Simulation summary

With optB88-vdW, we obtain for PdY (No. 11) an average DOS within approximately ±0.4 eV of the Fermi level of 0.669 states/eV per atom. Calculations on Zr at the Ca position (next to 8 In, 3 Pt and 2 Sn) in SnIn3Pt2Ca2 (No. 8) (1 in every 8 substituted) with r²SCAN yield a substitution energy E_sub of 1.10 eV. With LDA, we obtain for HgCd3Sn4Se8 (No. 160) (remark: doubtful: it includes the strain energy of another functional's geometry) a ΔHf of -0.25 eV atom⁻¹. With r²SCAN, we obtain for Au at the Ag position in Cu6Ag (No. 139) (1 in every 5 substituted) an average DOS within approximately ±0.4 eV of the Fermi level of 0.281 states/eV per atom. Calculations on BiLaK2Se4 (No. 10) with LAK (remark: doubtful) yield an electron band mass of 0.39 m_0. Calculations on BaPdGe (P213) with GGA-PBEsol yield an average DOS within approximately ±0.4 eV of the Fermi level of 0.335 states/eV per atom. Calculations on InTlSe (No. 12) with LDA yield an average DOS within approximately ±0.2 eV of the Fermi level of 0.182 states/eV per atom. With TM, we obtain for neutral antisite Ga on the Cu sublattice in Ga2CuInO4 (No. 12) (32-atom supercell, elemental reference states) (remark: doubtful: it includes the strain energy of another functional's geometry) a ΔEf of -0.88 eV. Calculations on S at the O position (site 2 of 4) in UI2O8 (No. 14) (1 in every 32 substituted) with SevenNet-l3i5+D3(BJ) (machine-learned potential) yield a substitution energy E_sub of 2.73 eV. With BEEF-vdW, we obtain for the (11-20) facet of CuNi2Co (No. 166) (3.7-Å-thick slab) an average DOS within approximately ±0.2 eV of the Fermi level of 1.320 states/eV per atom, a spin polarization ratio near the Fermi energy of -75.60 % and a max. atomic spin moment ms of 1.931 μB. Calculations on the (010) surface of La3RuSn (P21/m) (10.9 Å film) with GGA-PBEsol yield a vacuum work function of 2.22 eV. With r²SCAN, we obtain for SrPb2V2O8 (R-3m) a ΔHf of -2.45 eV atom⁻¹. Calculations on N substituting for O (4-fold site) in CaBi2SnO6 (R3) (1 in 18) with HSE yield a total spin moment per cell of 1 μB and a max. atomic spin moment ms of 0.518 μB. With AM05, we obtain for the (11-20) facet of RhLa2Se (No. 166) (4.1-Å-thick slab) an average DOS within approximately ±0.2 eV of the Fermi level of 0.654 states/eV per atom. Calculations on Ag4B4TeSSe6 (No. 1) with PET-OMAD-S (machine-learned potential) yield a G_VRH of 21.63 GPa, a Young's modulus (Voigt–Reuss–Hill average) of 58.93 GPa, a frequency of the highest optical mode at Γ in the computed cell of 627.5 cm⁻¹, a polycrystalline Poisson's ratio ν (Hill average) of 0.363, a vL (polycrystal) of 4.033 km s⁻¹ and a transverse elastic wave velocity in the polycrystal of 1.873 km s⁻¹. Calculations on TiCu3LiTe4 (No. 215) with r²SCAN yield a lattice parameter along the a axis of 6.089 Å, a crystallographic density Dx of 5.561 g cm⁻³, an average nearest-neighbor distance ⟨dNN⟩ of 2.615 Å and an average distance between Ti and its 4 nearest neighbours of 2.597 Å. In the lab, TiCu3LiTe4 (P-43m) shows a = 5.983 Å (single crystal, 293 K, single-crystal X-ray diffraction).